{"compound": "Ti4TaNbMoAl9", "space_group": "Pmmm", "method": "r2SCAN+rVV10", "remark": "doubtful: it includes the strain energy of another functional's geometry", "formation energy [eV per atom]": -0.38}
{"compound": "CuLiClBr", "space_group": "P3m1, No. 156", "system": "(11-20) face, 9.7 Å film", "method": "WC", "CBM depth below vacuum [eV]": 2.66}
{"compound": "PtRu", "space_group": "P-6m2, No. 187", "system": "neutral interstitial N atom, 36-atom cell", "method": "r²SCAN", "largest displacement of a host atom [angstrom]": 0.390}
{"compound": "Be2MnCo", "space_group": "Fm-3m", "system": "Al substituting for Co, 1 in 8", "method": "GGA-PBEsol", "lattice parameter a [angstrom]": 5.279, "⟨d⟩ from the doped site to its 8 NNs [angstrom]": 2.392, "per-atom volume change ΔV/V0 [%]": 1.863}
{"compound": "Sr2H3I", "space_group": "P-3m1, No. 164", "system": "neutral interstitial Cu atom, 24-atom cell", "method": "HSE06", "calculated maximum bandgap in the neighbourhood of the Fermi energy [eV]": 2.706, "calculated energy of the lowest unoccupied state relative to the highest occupied state [eV]": 0.000}
{"compound": "CrTiSe2", "space_group": "P-3m1, No. 164", "method": "GGA-PBE", "lattice parameter a [angstrom]": 3.671, "cell length c [angstrom]": 6.199, "density [g/cm^3]": 5.917, "mean nearest-neighbor separation [angstrom]": 2.623, "shortest interatomic distance [angstrom]": 2.620}
{"compound": "A-type yttrium(III) oxide", "space_group": "P-3m1, No. 164", "expt.": "Y2O3 (Ia-3): band gap = 5.5 eV", "method": "LDA", "calculated min. direct gap [eV]": 4.677}
{"compound": "NbHf2TiO8", "space_group": "Pmmm, No. 47", "system": "neutral O vacancy (next to 2 Hf and 1 Nb), 36-atom cell, from the pure elements", "method": "LDA", "energy of formation [eV]": 7.22}
{"compound": "SnSi3", "space_group": "Cmcm, No. 63", "system": "(001) face, 6.0 Å film, hydrogen-capped", "method": "GGA-PBEsol", "E_vac − E_VBM [eV]": 4.77}
{"compound": "AlAg", "space_group": "R-3m, No. 166", "method": "GGA-PBEsol", "DOS within ~0.2 eV of EF [states/eV per atom]": 0.320, "avg. Fermi velocity vF [10⁵ m/s]": 10.06}
{"compound": "manganese pyrovanadate (Mn2V2O7)", "space_group": "C2/m, No. 12", "expt.": "band gap = 1.75 eV (beta, monoclinic thortveitite-like, powder, UV-vis diffuse reflectance)", "method": "r2SCANh", "remark": "doubtful: the result may owe much to the strain of another method's geometry", "calculated band gap [eV]": 0.26}
{"compound": "SnSiO4", "space_group": "P2_1, No. 4", "method": "LDA", "average electron effective mass [m0]": 0.58}